Formula & Symmetry & System & Functional & Remark & Result & expt. \\
\hline
Co4HfZrSi4 & Cmmm & - & PW91 & - & theoretical band gap 0.00 eV & - \\
Cr$_2$PBi & P-6m2 & - & GGA-PBE & - & density 7.784 g/cm³; mean distance to the nearest neighbour 2.549 Å; lattice constant a 3.452 Å; lattice constant c 7.109 Å; mean distance from the Bi site to its 6 nearest neighbours 2.971 Å & - \\
VBiBr$_6$ & - & two-dimensional crystal, uniaxial ε = +1% along the shortest lattice translation & HSE & - & net moment 0.25 μB per atom & - \\
ordered LiTa$_{0.5}$Nb$_{0.5}$O$_3$ & C2 & +1% strain along [010], no Poisson relaxation & GGA-PBE & - & mean distance to the nearest neighbour 1.982 Å; shortest distance from Nb to its first shell of neighbours 1.957 Å; longest distance from Nb to its first shell of neighbours 2.078 Å & - \\
AuMn & Pm-3m & - & GGA-PBEsol & not the ground state & volume 15.7 Å³ per atom & - \\
CuCo & R-3m & - & rev-vdW-DF2 & - & density of states within about 0.2 eV of the Fermi level 1.004 states/eV per atom; mean Fermi velocity 3.350 10⁵ m/s; spin polarisation near the Fermi level -65.47 %; largest spin moment on one atom 1.528 μB & - \\
SrMg2CdH8 & P-3m1 & - & optB88-vdW & - & theoretical smallest direct gap 2.490 eV & - \\
TaZrSi2 & R-3m & +1% biaxial strain in the (0001) plane & MACE-MPA-0 (machine-learned potential) & - & energy relative to the unstrained cell 1.716 meV/atom; mean in-plane stress, positive in tension 1.512 GPa & - \\
ordered Cs$_{0.5}$Rb$_{0.5}$GeCl$_3$ & Pm & +1.6% axial strain in the [100] direction & GGA-PBEsol & - & volume 31.4 Å³ per atom & - \\
Ta2W2Mo & Fmm2 & -2.4% uniaxial strain along [001] & MACE-MPA-0 (machine-learned potential) & - & volume 16.7 Å³ per atom & - \\
D03 W$_3$Ta & - & - & MACE-MPA-0 (machine-learned potential) & - & volume 16.5 Å³ per atom & - \\
molybdenum sulfide selenide & P-3m1 & - & HSE06@PBE & - & theoretical band gap 1.06 eV & MoSeS (P3m1): optical gap = 1.68 eV (film, 1 layer, photoluminescence) \\
ordered Si$_{0.5}$Ge$_{2.5}$N$_4$ & I-4 & (001)-plane biaxial strain: +1.5% & PET-MAD-S 1.6 (machine-learned potential) & - & energy relative to the unstrained cell 4.446 meV/atom; mean in-plane stress, positive in tension 4.354 GPa & - \\
SrNi2As2 & I4/mmm & -2.4% biaxial strain in the (001) plane & GGA-PBE & - & density of states within about 0.2 eV of the Fermi level 0.733 states/eV per atom; energy relative to the unstrained cell 7.165 meV/atom; mean in-plane stress, positive in tension -2.157 GPa & - \\
PbSb$_2$Te$_4$ & - & two-dimensional crystal & GGA-PBE & - & energy of formation -0.20 eV per atom & - \\
germanium selenide & - & two-dimensional crystal, uniaxial ε = +1.5% along the shortest lattice translation & GGA-PBEsol & - & electron affinity 3.54 eV & - \\
titanium(III) oxychloride & - & two-dimensional crystal & GGA-PBEsol & - & work function 5.16 eV & - \\
wurtzite InSb & P63mc & +2% biaxial strain in the (10-10) plane, other dimensions held & GGA-PBE & without LO-TO splitting & top optical phonon 159 cm⁻¹ & unstrained InSb (zincblende, F-43m): highest zone-centre phonon = 179.6 cm⁻¹ (300 K, polarized micro-Raman) \\
NbSn & P63mc & - & GGA-PBE & - & density of states within about 0.2 eV of the Fermi level 1.371 states/eV per atom & - \\
lithium aluminum disulfide & P3m1 & (0001)-plane biaxial strain: +3% & GGA-PBEsol & - & volume 20.2 Å³ per atom & - \\
ScB7N8 & Imm2 & - & PBE+D3(BJ) & - & density 2.542 g/cm³; mean distance to the nearest neighbour 1.497 Å; lattice constant a 2.605 Å; lattice constant b 24.95 Å; lattice constant c 4.678 Å; mean distance from the Sc site to its 3 nearest neighbours 1.744 Å & - \\
B20 cobalt monosilicide & P2$_1$3 & (001)-plane biaxial strain: +0.5% & GGA-PBE & - & energy relative to the unstrained cell 0.619 meV/atom; mean in-plane stress, positive in tension 1.949 GPa & - \\
rorisite (CaFCl) & P4/nmm & - & GGA-PBEsol & - & shear modulus (Hill average) 29.84 GPa; Young's modulus (Hill average) 76.76 GPa; elastic constant C11 107.1 GPa; elastic constant C12 36.47 GPa; elastic constant C13 46.64 GPa & - \\
fluorite cadmium fluoride & - & (001)-plane biaxial strain: -2.4% & GGA-PBEsol & without LO-TO splitting & top optical phonon 334 cm⁻¹ & unstrained CdF2 (Fm-3m): highest zone-centre phonon = 315 cm⁻¹ (300 K, Raman scattering) \\